Calculated properties

scandium dioxide (ScO2) in No. 2 / HSE06 hybrid DFT (remark: doubtful: the cell isn't fully relaxed) / mean atomic volume: 11 Å3/atom
BaScLiSSe2 in No. 63, +1% (100) biaxial strain / r2SCAN meta-GGA (remark: without LO-TO splitting) / ω_max(Γ): 434 cm-1
CsTlHfF6 in P312 / DFT (PBEsol) (remark: without LO-TO splitting) / ω_max(Γ): 565 cm-1
RhNiAl2 in No. 225 / DFT (PBEsol) / calculated density: 7.120 g cm⁻³ / average nearest-neighbor distance: 2.537 Å / cell length a: 5.859 Å / shortest interatomic distance involving Rh: 2.537 Å
Ru2PdSi2 in No. 127 / HSE06 hybrid DFT / mean atomic volume: 13 Å3/atom
CdInAlSe4 in No. 82 / BLYP / mean atomic volume: 31 Å3/atom
BeZnS2 in No. 115 / DFT (PBEsol) / mean atomic volume: 17 Å3/atom
Ti2CrMo3 in No. 166 / MACE-MPA-0 (machine-learned potential) / VRH shear modulus G: 63.35 GPa / polycrystalline Young's modulus (Hill): 170.8 GPa / highest Γ-point phonon frequency of the simulation cell: 262.8 cm-1 / E_mix (ref. TiCr2 and TiMo2, both Fd-3m): 30.19 meV/atom / polycrystalline Poisson's ratio ν (Hill average): 0.348 / longitudinal wave velocity of the polycrystalline aggregate: 5.990 km/s
CS14 in No. 166, at 3 GPa / SevenNet-0+D3(BJ) (machine-learned potential) / mean atomic volume: 22 Å3/atom [measured: CS14 (R-3m) at ambient pressure: volume 25.30 Å³/atom (diffraction)]
VCoSi in No. 186 / DFT (PBEsol) / DOS near EF (about ±0.2 eV): 0.358 states/eV per atom
MgYCu4 in No. 216 / MS-B86bl / DOS near EF (about ±0.2 eV): 0.434 states/eV per atom
In2Ga2BAs5 in No. 119, ε_[110] = +3%, uniaxial / DFT (PBEsol) / mean atomic volume: 23 Å3/atom